Computed values

formula & space group & functional & result & experimental value \\
\hline
Ta2Nb3Ru2 & C2/m & r²SCAN & bulk resistivity times mean free path along the axis where the product is largest 15.0 ×10⁻¹⁶ Ω m² & - \\
Ba1 Ge3 Pt5 & Cmcm & r²SCAN & average net Bader charge per Ba atom 1.37 e; average net Bader charge per Pt atom -0.60 e; average net Bader charge per Ge atom 0.54 e & - \\
Ba1 Ga1 La1 Se4 & P2$_{1}$/m & r2SCAN+rVV10 & average net Bader charge per Ba atom 1.50 e; average net Bader charge per La atom 1.87 e; average net Bader charge per Ga atom 1.03 e; average net Bader charge per Se atom -1.10 e & - \\
Al1 Cs3 Sb2 & Ibam & r2SCAN + SOC & spin-splitting energy ΔE (VB) 0.00 meV; k-linear spin-splitting coefficient of the valence band 0.00 eV Å; conduction-band spin splitting Δ$_{c}$ 0.00 meV; linear spin-splitting coefficient of the conduction band 0.00 eV Å & - \\
Cu1 Sn2 Ti6 & P$\bar{6}$2m & r²SCAN & volume per atom 17.9 Å³ per atom & - \\
Ge2 Mn1 Ti1 Y1 & I$\bar{4}$m2 & r²SCAN & formation enthalpy -0.69 eV/atom & - \\
Co3 In9 Sc2 & Cmcm & r²SCAN & μ$_{0M}$ 0.013 T; P(E$_{F}$) -11 % & - \\
Cu1 F6 Hg1 Li2 & P2$_{1}$/c & r2SCAN+U & abs(m$_{spin}$) on Cu (SOC) 0.80 Bohr magnetons & - \\
Rb6 S7 Sn2 & P2$_{1}$2$_{1}$2$_{1}$ & r2SCAN+rVV10 & nearest-neighbour bond length d(Sn–S) 2.35 Å; nearest-neighbour bond length d(Rb–S) 3.19 Å & - \\
Li2CuPtO4 & P2/m & r2SCAN+U & nearest-neighbour bond length d(Cu–O) 1.98 Å; nearest-neighbour bond length d(Pt–O) 2.03 Å; nearest-neighbour bond length d(Li–O) 2.09 Å & - \\
Ba1 Mg1 S4 Si1 & P2$_{1}$/m & r²SCAN & Ba 5p electron count per atom (filled states) 6.0; barium 5p band centre (filled states only, valence band top at zero) -12.85 eV; Si 3p electron count per atom (filled states) 2.3; S 3p electron count per atom (filled states) 5.0; sulfur 3p band centre (filled states only, valence band top at zero) -2.55 eV & - \\
calcium fluoroberyllate (CaBeF$_{4}$) & I4$_{1}$/a & r²SCAN & basal-plane hole effective mass 8.6 mₑ; effective mass of holes in the c direction 14 mₑ & - \\
Ca1 S3 Sr2 & Immm & r2SCAN+rVV10 & modulus of the calcium nuclear quadrupole coupling e²Qq/h 0.871 MHz; highest Ca NQR frequency 0.180 MHz & - \\
tetragonal CaFeAsF & - & r²SCAN & B$_{0}$ 72 GPa & CaFeAsF (Cmme): bulk modulus = 89.4 GPa (powder, 40 K, synchrotron XRD in helium) \\
Ga2 Pt1 Y5 & I4/mcm & r²SCAN & hyperbolic spectral bandwidth Δ(ħω) 0.00 eV; mean imaginary part of the interband dielectric function from 800 to 2500 nm 37 & - \\
LaCuNb2O7Br & P4/mmm & r2SCAN+U & modulus of the copper nuclear quadrupole coupling e²Qq/h 61.4 MHz; highest Cu NQR frequency 30.7 MHz; niobium electric field gradient (V$_{zz}$) -4.39 ×10²¹ V/m²; asymmetry parameter η of the Nb EFG tensor 0.01; modulus of the niobium nuclear quadrupole coupling e²Qq/h 33.9 MHz; highest Nb NQR frequency 5.66 MHz & - \\